## orthorhombic LaO4Ta
r2SCAN results
atomic volume: 13.7 Å³ per atom
experimental value: volume 13.72 Å³/atom (diffraction)

## Pd3Pt5 (Cmcm), no spin
r2SCAN results
density: 17.58 g/cc
cohesive energy per atom: 5.07 eV per atom
total DOS at the Fermi energy: 1.858 per eV per atom

## SrS2 (C2/c)
r2SCAN, quasi-harmonic to first order results
mean linear thermal expansion coefficient at 300 K from r2SCAN: 16.1 10⁻⁶/K
mean linear CTE (300–1000 K, r2SCAN): 16.8 10⁻⁶/K
thermodynamic Gruneisen parameter γ_th at T = 300 K from the r2SCAN meta-GGA: 1.39

## Heusler Pd2TiAl (Fm-3m)
r2SCAN+rVV10 results
formation energy per atom: -0.77 eV per atom

## GaLiMgO6Te (R3)
a calculation of effective masses (r2SCAN on HSE06's structure, without spin-orbit coupling) results
minimum eigenvalue of the hole effective-mass tensor: 3.69 mₑ
m_h* along the heaviest direction: 4.05 mₑ
splitting between the top two valence bands at the VBM: 0.22 eV
smallest r2SCAN-calculated vertical energy difference between the electron band and the next band near the CB edge: 4.80 eV
smallest energy separation to the next band among states near the valence band maximum: 0.01 eV

## CsCuO (Cmcm)
an optimally tuned hybrid (PBE-based) results
tuned SR EXX fraction: 26.5 %
WF spread Ω for the orbital used to tune the hybrid: 1.46 Å²

## Br4O3W2 (C2/m)
r2SCAN+rVV10 results
formation energy per atom: -1.36 eV per atom

## LiO6SbSc2 (R3)
r2SCAN results
formation energy per atom: -2.82 eV per atom

## CsRb2Au5Zn2 (Amm2)
r2SCAN results
solar absorptance α_s (flat surface): 49 %
localized surface plasmon resonance quality factor −ε_1/ε_2 at 555 nm: 0.00
optical reflectance for 555 nm light: 43 %
T_vis (daylight, 10 nm thick film): 36 %
reflectance difference between polarizations at 555 nm: 7 points

## BaP2Pd2Th (P63/mmc)
r2SCAN results
net magnetic moment μ: 0.00 μB per atom

## CaGaSi (P63/mmc)
r2SCAN results
atomic volume: 21.4 Å³ per atom

## Ta6NbAl (R-3m)
r2SCAN results
atomic volume: 17.7 Å³ per atom

## MgRb2Se4Si (C2)
r2SCAN+rVV10 results
density: 3.59 g/cc
ΔE vs. competing phases: 10 meV/atom
cohesive energy per atom: 3.60 eV per atom

## LiNSr (P4/nmm), gap: HSE06, wavelength: 589, thickness: 500
r2SCAN+rVV10 with independent particles and HSE06's gap, at long wavelengths results
static refractive index in the independent-particle approximation: 2.41
IPA birefringence Δn(0) in the static limit: 0.063

## AlHSiSr (P3m1), temperature: 300
PET-OMAD, anharmonic (SCPH), static frequency at 300 K, on a structure that the potential relaxed and DFT didn't results
static ω(Γ) of the lowest optical branch at T = 300 K (SCPH, MLIP): 152 cm⁻¹

## B4CaO12Ta2 (P-1)
HSE06, on the structure from r2SCAN, of the electrons alone, at long wavelengths results
Δn (HSE06): 0.228
index of refraction calculated with HSE06: 1.782